cadmium stannate (Cd$_{2}$SnO$_{4}$) (space group Pbam, orthorhombic) was studied in r2SCAN+D3, where its volume equals 12.6 Å³/atom. In experiments on it, the volume is 12.51 Å³/atom (diffraction).

MoBr3 (space group Pmmn) was studied in DFT (r2SCAN), where its volume equals 31.4 Å³/atom. As measured, it has a volume of 28.70 Å³/atom (298 K, diffraction).

Ba$_{2}$ZnV$_{2}$O$_{8}$ (space group P2$_{1}$/c, monoclinic) was studied in rev-vdW-DF2, where its volume equals 15.1 Å³/atom. As measured, it has a volume of 15.12 Å³/atom (diffraction).

rhenium tetraboride (ReB$_{4}$) (space group P6$_{3}$/mmc, hexagonal) was studied in r2SCAN+D3, where its volume equals 7.9 Å³/atom.

B19 TiPt was studied in revTPSS, where its volume equals 15.2 Å³/atom. Experiment gives TiPt (Pm-3m) a volume of 16.26 Å³/atom (diffraction).

Within vdW-DF-cx, CrB-type ZrPt is found to have a volume of 18.8 Å³/atom. When ZrPt (Pm-3m) is measured, the volume is 18.13 Å³/atom (diffraction).

Cu3Au-type ScPt$_{3}$ was studied in vdW-DF2, where its volume equals 17.6 Å³/atom. As measured, it has a volume of 15.50 Å³/atom (diffraction).

CePO4 (space group P21/c) was studied in HSE06+D3, where its volume equals 12.3 Å³/atom. When it is measured, the volume is 12.37 Å³/atom (diffraction).

Within DFT (r2SCAN), scandium chloride (ScCl$_{3}$) (space group R$\bar{3}$, rhombohedral) is found to have a volume of 27.2 Å³/atom. As measured, it has a volume of 26.11 Å³/atom (293 K, diffraction).

rock-salt ThN (space group Fm-3m) was studied in PET-MAD (a learned potential that was trained on r2SCAN), at its own relaxed structure and not DFT's, where its volume equals 16.8 Å³/atom. In experiments on it, the volume is 17.01 Å³/atom (diffraction).

Within r2SCANh, defect chalcopyrite mercury gallium selenide is found to have a volume of 26.0 Å³/atom.

cesium tellurium iodide (Cs$_{2}$TeI$_{6}$) (space group Fm$\bar{3}$m, cubic) was studied in r2SCAN0, where its volume equals 46.3 Å³/atom.

Within vdW-DF2, trinickel phosphide (Ni$_{3}$P) (space group I$\bar{4}$, tetragonal) is found to have a volume of 12.0 Å³/atom. As measured, Ni3P (I-4) has a volume of 10.98 Å³/atom (diffraction).

Within r2SCAN+rVV10, cubic cesium calcium chloride is found to have a volume of 30.9 Å³/atom.

Within r2SCAN+D4, hexagonal nickel(II) sulfide is found to have a volume of 13.9 Å³/atom. Experiment gives NiS (P63/mmc) a volume of 13.71 Å³/atom (300 K, diffraction).

KSbSe$_{2}$ (space group P$\bar{1}$, triclinic) was studied in AM05, where its volume equals 33.5 Å³/atom. Experiment gives it a volume of 30.48 Å³/atom (diffraction).

gallium tribromide (GaBr$_{3}$) (space group P2$_{1}$/c, monoclinic) was studied in BEEF-vdW, where its volume equals 38.7 Å³/atom. In the lab, it shows a volume of 32.76 Å³/atom (diffraction).

spinel cadmium chromium sulfide was studied in r2SCAN0, where its volume equals 19.4 Å³/atom. In experiments on it, the volume is 19.05 Å³/atom (diffraction).

Ca2Fe2O5 (space group Pnma) was studied in DFT (PBEsol), where its volume equals 12.0 Å³/atom. Experimentally, it has a volume of 12.46 Å³/atom (diffraction).

Within DFT (PBE), Heusler Ni$_{2}$NbGa (space group Fm$\bar{3}$m, cubic) is found to have a volume of 13.4 Å³/atom.

Heusler Rh$_{2}$CuSn (space group Fm$\bar{3}$m, cubic) was studied in revPBE, where its volume equals 15.2 Å³/atom. In the lab, it shows a volume of 14.51 Å³/atom (diffraction).

Within r2SCAN+D4, Bi2CdS4 (space group C2/m) is found to have a volume of 24.5 Å³/atom.

monazite samarium phosphate was studied in B3LYP, where its volume equals 12.2 Å³/atom. Experimentally, it has a volume of 11.76 Å³/atom (diffraction).

Within LAK, zirconium tetrachloride (ZrCl$_{4}$) (space group P2/c, monoclinic) is found to have a volume of 27.8 Å³/atom. Experimentally, ZrCl4 (P2/c) has a volume of 27.82 Å³/atom (diffraction).